First-principles data

Compound	Symmetry	System	experiment	Method	Compression modulus [GPa]
PrBeSi	P63/mmc	-	-	GGA-PBE	87
CaPtAu2Si	P4/nmm	-	-	r²SCAN	108
K2Co(CO3)2	P-1	-	-	r2SCAN+rVV10	71
CsCd4Bi3	P4/mmm	-	-	r²SCAN	22
PbHgTe2	Pnma	-	-	r2SCAN+rVV10	23
CdSO4	Cmcm	-	-	r2SCAN+rVV10	65
RbAg5S3	P4/nbm	-	-	r2SCAN+rVV10	49
GdIr4Be	Cmmm	-	-	r²SCAN	222
K2Mg2(CO3)3	P63/mmc	-	-	r2SCAN+rVV10	81
sodium hexafluorotantalate (NaTaF6)	Fm-3m	-	bulk modulus 14.47 GPa (high-pressure powder diffraction)	r²SCAN	26
RaWO4	P4/nbm	NSP calculation	-	r²SCAN	56
Ti3ZnAl6	Cmmm	-	-	r²SCAN	117
CsCl-type CoGa	-	-	-	r²SCAN	186
Li4Ni2Pt3Ge	R-3m	-	-	r²SCAN	126
W4Si8N16Se3	P1	-	-	r2SCAN+rVV10	77
cubic lanthanum dihydride	-	-	bulk modulus 66.7 GPa (at room temperature, by high-pressure x-ray diffraction)	r²SCAN	64